compound  space group  case  method  remark  result  lab value
silver indium telluride  R3m  -  r2SCAN  -  atomic volume 34.2 Å³ per atom  AgInTe2 (I-42d): volume 33.02 Å³/atom (diffraction)
hydrogen bromide phase III  -  at a pressure of 0.5 GPa  rVV10  without LO-TO splitting  ω_max(Γ) 2167 cm-1  -
titanium nitride  P63/mmc  initial symmetry P63/mmc  MACE-MPA-0 (machine-learned potential)  -  relative energy (rocksalt phase = 0) 131.5 meV per atom  -
ScGaAlN3  I4mm  -  PBEsol  doubtful  average high-frequency dielectric constant 9.900; polarization-averaged long-wavelength refractive index 3.147  -